When Sc4Ir2InAl [Pmmm] is calculated with PET-OMat-S (machine-learned potential) (remark: without LO-TO splitting), the highest zone-center phonon is 299 cm⁻¹. In experiments on GeO2 (P42/mnm), the highest zone-centre phonon is 870 cm⁻¹ (rutile, single crystal, B2g, Raman). When rutile GeO2 [P42/mnm] is calculated with rigid-ion Morse (force field) (remark: without LO-TO splitting), the highest zone-center phonon is 974 cm⁻¹. Measurements on TiO2 (rutile, P42/mnm) find a highest zone-centre phonon of 24.78 THz (B2g mode, Raman scattering). When TiO2 [P42/nmc] is calculated with CHGNet 0.3.0 (machine-learned potential) (remark: without LO-TO splitting), the highest zone-center phonon is 660 cm⁻¹. In experiments on unstrained GaAs (F-43m), the highest zone-centre phonon is 269 cm⁻¹ (far-infrared ellipsometry). We ran MACE-MPA-0 (machine-learned potential) on ZB GaAs (+4.5% [110]/[001] shear strain) (remark: without LO-TO splitting) and found that its highest zone-center phonon is 251 cm⁻¹. Experiment gives InGaP2 (alloy, F-43m) at ambient pressure a highest zone-centre phonon of 372 cm⁻¹ (infrared transmission). We ran RPBE+D3 on CuPt-ordered InGaP2 [R3m] (pressurized to 4.5 GPa) (remark: without LO-TO splitting) and found that its highest zone-center phonon is 381 cm⁻¹. When D022 TiAl3 (uniaxially strained by -2.4% along [110], zero transverse strain) is calculated with EAM (force field) (remark: doubtful: it relaxed to a cell whose proportions differ from the given one's by over 8%; without LO-TO splitting), the highest zone-center phonon is 300 cm⁻¹. We ran DFT-PBE on half-Heusler YPtBi (remark: without LO-TO splitting) and found that its highest zone-center phonon is 154 cm⁻¹. When rock-salt TiN (+3.6% (001) biaxial strain) is calculated with SCAN (remark: without LO-TO splitting), the highest zone-center phonon is 563 cm⁻¹. When CaLaAlO4 [I4mm] is calculated with SevenNet-l3i5 (machine-learned potential) (remark: without LO-TO splitting), the highest zone-center phonon is 677 cm⁻¹. We ran PET-OMat-S (machine-learned potential) on La2Ag2ZnSn [Pc] (remark: without LO-TO splitting) and found that its highest zone-center phonon is 180 cm⁻¹. Experiment gives unstrained MgGa2O4 (alloy, Fd-3m) a highest zone-centre phonon of 744 cm⁻¹ (Raman). When spinel MgGa2O4 [Fd-3m] (-3% biaxial strain in the (001) plane, other dimensions held) is calculated with DFT-PBEsol (remark: without LO-TO splitting), the highest zone-center phonon is 734 cm⁻¹. In experiments on K2PtC2 (P-3m1), the highest zone-centre phonon is 1840 cm⁻¹ (powder, Raman). When K2PtC2 [P-3m1] is calculated with DFT (r2SCAN) (remark: without LO-TO splitting), the highest zone-center phonon is 1831 cm⁻¹. When Ti2PtNiSn2 [R3m] is calculated with MACE-MPA-0 (machine-learned potential) (remark: without LO-TO splitting), the highest zone-center phonon is 240 cm⁻¹. When Al4Sb3N [P-43m] (using the Ga4Sb3N cell parameters) is calculated with DFT (r2SCAN) (remark: without LO-TO splitting), the highest zone-center phonon is 457 cm⁻¹. When Co3Pd [P-6m2] is calculated with MACE-MPA-0 (machine-learned potential) (remark: without LO-TO splitting), the highest zone-center phonon is 245 cm⁻¹. In experiments on unstrained LaB6 (Pm-3m), the highest zone-centre phonon is 1256 cm⁻¹ (single crystal, A1g mode, highest of the Raman-active modes, Raman scattering). We ran DFT-PBE on LaB6 [Pm-3m] (+4.5% shear strain between [110] and [001]) (remark: without LO-TO splitting) and found that its highest zone-center phonon is 1258 cm⁻¹. We ran vdW-DF-C09 on AgO4I [I-42m] (remark: without LO-TO splitting) and found that its highest zone-center phonon is 660 cm⁻¹. When La2PtSiO6 [P4/mmm] is calculated with SevenNet-0 (machine-learned potential) (remark: without LO-TO splitting), the highest zone-center phonon is 921 cm⁻¹. We ran DFT-PBE on a sheet of SrHfS6 (remark: without LO-TO splitting) and found that its highest zone-center phonon is 302 cm⁻¹. When Hf2CB [R-3m] is calculated with PET-OMAD-S (machine-learned potential) (remark: without LO-TO splitting), the highest zone-center phonon is 647 cm⁻¹. We ran DFT-PBEsol on PtAu [P4/mmm] (+0.5% (110) biaxial strain) (remark: without LO-TO splitting) and found that its highest zone-center phonon is 176 cm⁻¹. When In4PAs3 [P3m1] is calculated with DFT (LDA) (remark: without LO-TO splitting), the highest zone-center phonon is 316 cm⁻¹. We ran MACE-MPA-0 (machine-learned potential) on Cd2AsCl [P3m1] (+1% uniaxial strain along [0001]) (remark: doubtful: it relaxed to a cell whose proportions differ from the given one's by over 8%; without LO-TO splitting) and found that its highest zone-center phonon is 207 cm⁻¹. As measured, KI (Fm-3m) has a highest zone-centre phonon of 101 cm⁻¹ (film, far-infrared transmission). We ran DFT (r2SCAN) on CsCl-type KI (remark: without LO-TO splitting) and found that its highest zone-center phonon is 78 cm⁻¹. When CoAuSn2 [P-3m1] is calculated with MACE-MPA-0 (machine-learned potential) (remark: without LO-TO splitting), the highest zone-center phonon is 197 cm⁻¹. We ran DFT-PBE on a free-standing 2D crystal of SnSe2 (in-plane strain: +2.4%, biaxial) (remark: without LO-TO splitting) and found that its highest zone-center phonon is 238 cm⁻¹. As measured, Ba2YNbO6 (Fm-3m) has a highest zone-centre phonon of 806 cm⁻¹ (powder, Raman). When double perovskite Ba2YNbO6 is calculated with DFT (r2SCAN) (remark: without LO-TO splitting), the highest zone-center phonon is 808 cm⁻¹. When HfMoSe2Te2 [P2/m] is calculated with MACE-MPA-0 (machine-learned potential) (remark: without LO-TO splitting), the highest zone-center phonon is 205 cm⁻¹. We ran DFT-PBEsol on KCd4P3 [R-3m] ((0001) in-plane biaxial strain of +3%, no out-of-plane cell relaxation) (remark: without LO-TO splitting) and found that its highest zone-center phonon is 267 cm⁻¹. When unstrained BaS (Fm-3m) is measured, the highest zone-centre phonon is 150 cm⁻¹ (infrared reflection TO mode). We ran PBE+D3 on BaS [P63/mmc] (+0.8% uniaxial strain along [1-100]) (remark: without LO-TO splitting) and found that its highest zone-center phonon is 231 cm⁻¹. When a sheet of H2ZnO2 is calculated with PBE+D3 (remark: without LO-TO splitting), the highest zone-center phonon is 3693 cm⁻¹. When Y4PN3 [Pm-3m] is calculated with SevenNet-l3i5 (machine-learned potential) (remark: without LO-TO splitting), the highest zone-center phonon is 407 cm⁻¹.